DFT results

triclinic SrCaAl$_{2}$Si$_{2}$N$_{6}$ [P1, No. 1]; r2SCAN meta-GGA; formation energy: -1.5 eV atom⁻¹
orthorhombic strontium calcium sulfide Sr$_{3}$CaS$_{4}$ [Cmmm, No. 65]; r2SCAN+rVV10; formation energy: -2.5 eV atom⁻¹
monoclinic calcium scandium oxide CaSc$_{4}$O$_{6}$ [C2/m, No. 12]; r2SCAN meta-GGA; formation energy: -3.4 eV atom⁻¹
tetragonal magnesium cadmium zinc sulfide Mg$_{2}$CdZnS$_{4}$ [I$\bar{4}$2m, No. 121]; r2SCAN+rVV10; formation energy: -1.3 eV atom⁻¹
trigonal gadolinium zinc aluminum germanide GdZnAlGe$_{2}$ [P3m1, No. 156]; r2SCAN meta-GGA; formation energy: -0.5 eV atom⁻¹
cubic HfCr$_{2}$ intermetallic [Fd$\bar{3}$m, No. 227]; OFR2; formation energy: -0.1 eV atom⁻¹
hexagonal BN; r2SCAN+rVV10; formation energy: -1.4 eV atom⁻¹; vs measured: formation enthalpy = -250.7 kJ/mol (powder, 298.15 K, fluorine bomb calorimetry)
cubic PdIn$_{2}$ intermetallic [Fm$\bar{3}$m, No. 225]; r2SCAN meta-GGA; formation energy: -0.5 eV atom⁻¹
La2MgGeO6 [R-3]; r2SCAN meta-GGA; formation energy: -3.1 eV atom⁻¹
LaCo3SiB [P6/mmm]; r2SCAN meta-GGA; formation energy: -0.4 eV atom⁻¹
Sr2ScRuO6 [C2/m, #12]; HSE06 hybrid DFT; formation energy: -2.6 eV atom⁻¹
B1 SrO; r2SCAN+rVV10; formation energy: -3.0 eV atom⁻¹; vs measured: formation enthalpy = -592 kJ/mol, or -3.068 eV/atom (298 K, Kubaschewski thermochemical tables)